DFT results

rhombohedral CdMnO2 (R-3m), at 5 GPa | DFT-PBE | mean Fermi velocity ⟨vF⟩ 2.405 10⁵ m/s | maximum atom-resolved spin moment 4.293 μB
orthorhombic HfTa2NbN4 (Cmmm), at 1.5 GPa | WC | electronic DOS in a window of about ±0.2 eV centered on the Fermi energy 0.384 states/eV per atom
hexagonal KLiSe2 (P6_3/mmc) | PET-OMat-S (machine-learned potential) | formation energy from the elements -0.79 eV per atom
MoReS4 (Pm) | r²SCAN+D3(BJ) | V/N 17.7 Å³/atom
rhombohedral CuNbO3 (R-3c) | DFT-PBE | formation energy from the elements -1.92 eV per atom
K3As5O9 (P31m) | DFT (r2SCAN) (remark: doubtful: the cell is unstable against strain in DFT) | elastic stiffness constant C11 32.80 GPa | elastic stiffness constant C12 11.41 GPa | elastic stiffness constant C13 2.91 GPa | elastic stiffness constant C33 23.15 GPa | elastic stiffness constant C44 -8.78 GPa
cubic Na3ZnYSe4 (P-43m) | HSE06@PBE | calculated smallest valence-to-conduction band gap at the same k-point 2.512 eV
chalcopyrite ZnSnAs2 | revPBE | V/N 27.8 Å³/atom [measured: volume = 25.04 Å³/atom (diffraction)]
ω-Ti | GFN1-xTB (tight binding) | incompressibility 143 GPa [measured: bulk modulus = 138 GPa (ω)]
cubic Li2O (Pn-3m) | PBE+U (remark: doubtful: the cell is unstable against strain in DFT) | elastic stiffness constant C11 46.43 GPa | elastic stiffness constant C12 53.25 GPa | elastic stiffness constant C44 33.22 GPa
Mg3SSeTe (P3m1), at 0.5 GPa | PET-MAD-S 1.6+D3(BJ) (machine-learned potential) | V/N 26.5 Å³/atom
trigonal NaPSeTe (P3m1) | PET-OMAD-S+D3(BJ) (machine-learned potential) (remark: without LO-TO splitting) | highest-frequency Γ mode without LO–TO splitting 368 cm^-1
4H-SiC (P6_3mc) | PBE0@PBE | calculated band gap Eg 3.80 eV [measured: band gap = 3.26 eV (4H polytype)]
trigonal SrMnZnF6 (P-31c) | PBE+U | net magnetic moment μ 0.56 Bohr magnetons per atom
PbCdSe2 (R-3m) | DFT-PBE | effective mass of electrons 0.20 m0
RuCuAl4 (P4/mmm), +0.75% biaxial strain in the (110) plane | DFT-PBEsol | unit cell dimension a 4.271 Å | lattice parameter c 5.431 Å | calculated density 4.568 g cm⁻³ | average nearest-neighbor distance 2.522 Å | minimum distance from Ru to its nearest neighbors 2.518 Å | d_max from Ru to its first coordination shell 2.716 Å
orthorhombic LiNbO3 (Pnma) | DFT-PBE | calculated density 4.580 g cm⁻³ | average nearest-neighbor distance 1.924 Å | unit cell dimension a 5.130 Å | length of lattice vector b 8.830 Å | lattice parameter c 4.734 Å | closest interatomic contact involving niobium 1.876 Å [measured: LiNbO3 (trigonal, R3c): density = 4.64 g/cm³ (X-ray density)]
hexagonal Ir2GaPb (P-6m2), on the lattice of Ir2GaSb | DFT-PBEsol | calculated band gap Eg 0.00 eV
rhombohedral Zn7S4Se3 (R3m) | PET-OMat-S (machine-learned potential) | lowest Γ-point phonon frequency excluding acoustic modes (imaginary reported as negative) 31.75 cm^-1
trigonal SnSeTe (P3m1), +2% biaxial strain in the (0001) plane | PBE+D3(BJ) | unit cell dimension a 4.202 Å | lattice parameter c 5.353 Å | calculated density 6.599 g cm⁻³ | average nearest-neighbor distance 2.915 Å | minimum distance from Te to its nearest neighbors 2.987 Å | d_max from Te to its first coordination shell 3.183 Å
tetragonal CdSc2Te4 (I-4) | DFT-PBE | directionally averaged hole effective mass (harmonic mean) 2.465 m0
hexagonal LuS (P6_3/mmc) | revPBE (remark: doubtful: it includes the strain energy of another functional's geometry) | energy difference ΔE vs. the rock salt (B1) structure 77.46 meV atom⁻¹
cubic MnTe2 (Pa-3) | hybrid DFT (HSE06) | maximum atom-resolved spin moment 4.199 μB [measured: ordered moment = 5 μB (cubic, for Mn, 4.2 K)]
NaS (Pm-3m) | TPSS (remark: doubtful: it includes the strain energy of another functional's geometry) | ΔE relative to P-62m 363.5 meV atom⁻¹